Simulation summary

B₄P₂BiSb in No. 115 by DFT (PBEsol) (remark: doubtful: the gap is so narrow that the bands may be crossed or inverted) => computed band gap Eg 0.08 eV
BeO in No. 176 by DFT (PBEsol) => bulk modulus 173 GPa [observed: BeO (P63mc): bulk modulus 220.1 GPa (adiabatic)]
LiNaKP in No. 160 by HSEsol => computed band gap Eg 0.68 eV
CaLi₂Na₂P₂ in No. 166 by r2SCAN meta-GGA => static dielectric constant κ 14.0
wurtzite BeTe, (112̄0)-plane biaxial strain: +1.5% by DFT (PBEsol) => minimum optical phonon frequency ω_min at the Γ point (imaginary modes negative) 65.90 cm⁻¹, orientation-averaged phonon thermal conductivity at 300 K 60.90 W/(m K), lattice thermal conductivity perpendicular to the c axis at 300 K 62.15 W/(m K), lattice thermal conductivity κL along c at 300 K 58.40 W/(m K), average κL at 300 K (isotopically pure) 117.1 W/(m K)
Pt2AsP3 in P21 by DFT (PBEsol) => mean high-frequency relative permittivity 20.06, directionally averaged long-wavelength refractive index 4.479
Co₄Ru₂ScZrC₂ in No. 139 by HISS (remark: doubtful) => V/N 12.2 Å^3/atom
NbAu₃Se₂Te₂ in No. 35 by r2SCAN meta-GGA (remark: without LO-TO splitting) => highest Γ-point phonon frequency 274 cm⁻¹
HgPb₃Se₄ in No. 123 by DFT (PBEsol) => minimum optical phonon frequency ω_min at the Γ point (imaginary modes negative) -25.82 cm⁻¹
BiTeBr in No. 186 by r2SCAN50 => computed band gap Eg 3.54 eV [observed: BiTeBr (P3m1): band gap 0.47 eV (295 K, indirect, absorption edge)]
AlNaAsH in No. 186, pressurized to 3 GPa by DFT (PBEsol) => computed minimum direct band gap 2.518 eV
Bi2O2Se in I4/mmm, -1% uniaxial strain along [100] by GAM => V/N 20.1 Å^3/atom [observed: unstrained Bi2O2Se (I4/mmm): volume 18.49 Å³/atom (diffraction)]
CaIrSn3 in I4mm by HSE06 hybrid DFT (remark: doubtful: it includes the strain energy of another functional's geometry) => ΔEf -0.44 eV atom⁻¹
AgGaTe2 in I-42d, +3.6% shear strain between [100] and [001] by PBEsol+D3(BJ) (remark: without LO-TO splitting) => highest Γ-point phonon frequency 224 cm⁻¹
Cu₂SrSiS₃Se in No. 1 by DFT (PBEsol) => computed minimum direct band gap 1.550 eV
LaAg2InO4 in P-3m1 by r2SCAN+D3(BJ)-ATM => ΔEf -1.70 eV atom⁻¹
CdRb₂F₂Cl₂ in No. 139 by PET-MAD-S 1.6+D3(BJ) (machine-learned potential) (remark: without LO-TO splitting) => highest Γ-point phonon frequency 339 cm⁻¹
Cd₂SrH₆ in No. 162 by PET-OMat-S+D3(BJ) (machine-learned potential) => G_VRH 9.77 GPa, aggregate Young's modulus Y (VRH) 26.98 GPa, stiffness matrix element C11 62.56 GPa, stiffness matrix element C12 36.63 GPa, stiffness matrix element C13 27.00 GPa, stiffness matrix element C33 43.89 GPa
NiMo₃Ta₂ in No. 166 by HSE06 hybrid DFT => V/N 15.7 Å^3/atom
BaCaSb2N2 in P-4m2 by PET-MAD-S 1.6 (machine-learned potential) => ΔEf -0.37 eV atom⁻¹
Ga₂In₂STe₃ in No. 156 by r2SCAN+D3(BJ) (remark: without LO-TO splitting) => highest Γ-point phonon frequency 287 cm⁻¹
TiBaF₆ in No. 225 by DFT-LDA (remark: doubtful) => average electron effective mass 4.00 m_0
Pb2ZrTiO6 in Cm by DFT-LDA => average electron effective mass 0.64 m_0
Zr2VRh in P4/mmm by PET-OMat-S (machine-learned potential) => stiffness matrix element C44 28.59 GPa, Poisson's ratio (Voigt–Reuss–Hill average) 0.385